Calculated properties

DFT-HSE06 gives tetragonal AgMnO4 (space group #88) a calculated Eg (direct) of 1.85 eV and a calculated energy gap including spin-orbit interaction of 1.38 eV.
DFT-HSE06 predicts that monoclinic V2O5 (space group #9) has a calculated Eg (direct) of 3.15 eV. Experiment gives V2O5 (Pmmn) a smallest direct gap of 2.3 eV (powder, diffuse reflectance).
Boltzmann equation in r2SCAN+U predicts that orthorhombic MgVO3 (space group #63) has a wave-like tunneling fraction of the lattice thermal conductivity at 600 K from the Boltzmann transport equation with r2SCAN+U of 9.48 % and a mean relative phonon linewidth at 600 K (BTE, r2SCAN+U) of 3.98 %.
DFT-PBEsol gives the orthorhombic Fe2Al2SiB6(111) surface (space group #65) an electron work function of 4.4 eV.
DFT-HSE06 predicts that trigonal Ca3HfSn2N6 (space group #164) has a min[E_CB2(k) − E_CB1(k)] for k near the CBM (HSE06, up to 5 eV) of 1.77 eV and a limited electron density-of-states effective mass (HSE06) of 1.22 m_e.
ensemble Monte Carlo (on r2SCAN's valleys corrected by HSE06) gives 2H-SnS2 (space group P-3m1) (bands: hse06, direction: fastest, kelvin: 300, field: 100, length: 50) a peak electron drift velocity of 0.97 10⁷ cm/s, a field strength at which the electron drift velocity rises to 90% of its maximum of 190 kV/cm, an electron velocity roll-off from the peak field Ep to 2E_p of 13 %, an electron drift velocity vd at E = 100 kV/cm of 0.64 10⁷ cm/s, an average electron energy at 100 kV/cm of 0.057 eV and a transient electron drift velocity averaged over the initial 50 nm at 100 kV/cm of 0.62 10⁷ cm/s.
DFT-HSE06 predicts that hexagonal CaO (space group #194) has a calculated Eg (direct) of 5.83 eV, a mass density of 3.36 g/cm^3 and an energy relative to competing phases of 86 meV/atom. In the lab, CaO (Fm-3m) shows a density of 3.37 g/cm³ (298 K). In the lab, CaO (NaCl structure, Fm-3m) shows a smallest direct gap of 6.88 eV (2 K, at X).
DFT-r2SCAN gives rhombohedral SrTaN2 (space group #166) a ratio of the second-largest to the largest principal plasma energy of 1, a fraction of incident solar radiation absorbed by a flat surface of 53 %, a daylight transmittance at a film thickness of 200 nm of 1 %, a plasmonic figure of merit −ε′/ε″ at 555 nm of 0.00, a R(555 nm) of 21 % and a difference in reflectivity between polarization directions at a wavelength of 555 nm of 9 points.